Simulation summary

formula & symmetry & system & method & remark & result & experimental value \\
\hline
Cd3Se2Te & Imm2, #44 & - & HISS & - & computed lowest direct band-gap energy E_dir 1.641 eV & - \\
HgPo & Fm-3m & - & GGA-PBEsol & - & N(E) within ~0.4 eV of E_F 0.549 states/eV per atom & - \\
Cu2CdGeSTe3 & Cm & - & r²SCAN & - & computed lowest direct band-gap energy E_dir 0.233 eV & - \\
(11-20) Bi2AsS surface & R-3m, #166 & 4.0 Å thick film & HSE12s+SOC & - & N(E) within ~0.2 eV of E_F 0.425 states/eV per atom & - \\
(100) PtTe5 surface & P2/m, #10 & 20.4 Å thick film & rVV10 & doubtful: it includes the strain energy of another functional's geometry & surface energy γ 0.4 J m-2 & - \\
In3NPSb & Cm, #8 & neutral P-on-N antisite defect (site 2 of 2), supercell size: 36 atoms & r2SCAN+D3(BJ) & - & N(E) within ~0.4 eV of E_F 0.111 states/eV per atom & - \\
W2CrS4Se2 & P3m1, #156 & neutral Se-on-W antisite defect (site 2 of 2), supercell size: 36 atoms & r²SCAN & doubtful: the cells may be in different spin or electronic states, so their differences needn't come from the stated change & total spin moment per cell 8 μB; largest single-site spin moment (m_max) 2.369 μB & - \\
cubic samarium dihydride & - & - & r²SCAN & - & volume 14 Å^3/atom & volume = 12.95 Å³/atom (diffraction) \\
zircon-type ZrSiO4 & - & substitutional As on the O site, 1 out of 32 & r2SCAN+D3(BJ)-ATM & - & total spin moment per cell 1 μB; largest single-site spin moment (m_max) 0.332 μB & - \\
Y2Rh5P2 & P4/mmm & neutral Y vacancy (16-fold site), 36-atom cell, from the pure elements & HSE & doubtful: it includes the strain energy of another functional's geometry & defect formation enthalpy ΔH_f 5.3 eV & - \\
(110) V4MoMn5 surface & P4/mmm, #123 & 6.0 Å thick film & GGA-PBEsol & doubtful & computed energy band gap 0.0 eV & - \\
HfZr2TaN4 & P-6m2, #187 & neutral Zr-on-Hf antisite defect, supercell size: 32 atoms & r2SCAN+SOC & - & N(E) within ~0.4 eV of E_F 0.316 states/eV per atom & - \\